With WC, we obtain for a 2D sheet of VHf₂Se₆ an electronic DOS in a window of about ±0.2 eV centered on the Fermi energy of 0.535 states/eV per atom, a spin polarisation in the vicinity of the Fermi level of 84.01 % and a maximum local spin moment of 1.208 μ_B.

With PBE, we obtain for hexagonal-diamond germanium in P6₃/mmc a V/N of 24.6 Å³/atom. In the lab, Ge (Fd-3m) shows a volume of 22.64 Å³/atom (298 K, diffraction).

With MACE-MPA-0 (machine-learned potential), we obtain for sinoite (disilicon dinitride oxide) (+2.4% equibiaxial strain in (010)) a strain energy of 15.16 meV atom⁻¹ and a half-trace of the in-plane stress tensor (compression negative) of 8.240 GPa.

Calculations on PbSnSr₂O₆ in P4/mmm with MACE-MPA-0 (machine-learned potential) (remark: without LO-TO splitting) yield a top zone-centre optical mode of 678 cm-1.

With r2SCANh, we obtain for FeLiF₄ in I4₁/amd (pressure: 7.5 GPa) (remark: not the ground state) a maximum local spin moment of 4.349 μ_B.

With LDA, we obtain for cupric oxide (CuO) in P4/nmm an electronic DOS in a window of about ±0.2 eV centered on the Fermi energy of 0.493 states/eV per atom and an average electron speed at the Fermi level of 4.766 10⁵ m/s.

Calculations on AlGaIn₂Sb₄ in P3m1 (-2.4% equibiaxial strain in (0001)) with PBEsol yield a V/N of 30.6 Å³/atom.

With PBE, we obtain for lithium hexafluorotantalate (LiTaF₆) in R3̄ a V/N of 15.7 Å³/atom.

Calculations on Hg2CrGe2 in Imm2 with PBE (remark: doubtful: it includes the strain energy of another functional's geometry) yield an E_f of 0.41 eV per atom.

Calculations on InLi₂Tm in Fm3̄m with PW91 yield an electronic DOS in a window of about ±0.2 eV centered on the Fermi energy of 2.319 states/eV per atom, an average electron speed at the Fermi level of 0.979 10⁵ m/s, a spin polarisation in the vicinity of the Fermi level of -83.17 % and a maximum local spin moment of 1.364 μ_B.

With r2SCAN+rVV10, we obtain for Al₂YbGdO₆ in P3̄m1 (pressure: 10 GPa) (remark: 4f moments left out) a maximum local spin moment of 6.737 μ_B.

With LDA, we obtain for ordered Ga₀.₇₅Al₀.₂₅N in Pm (pressure: 4 GPa) a harmonic average of the effective mass of holes over crystal directions of 0.616 m0.

With PBEsol, we obtain for Mn₂NF₂Cl in Pmmm (remark: not the ground state) a net spin moment of 1.05 Bohr magnetons per atom.

With LDA, we obtain for Al₄YBN₆ in P3m1 (pressure: 6 GPa) an electron effective mass m* of 1.81 m0.

Calculations on In₃PAs₂ in I4̄m2 with GFN1-xTB (tight binding) yield a V/N of 27.5 Å³/atom.

Calculations on Co2PtNi in R3m with PBEsol yield an E_f of 0.04 eV per atom.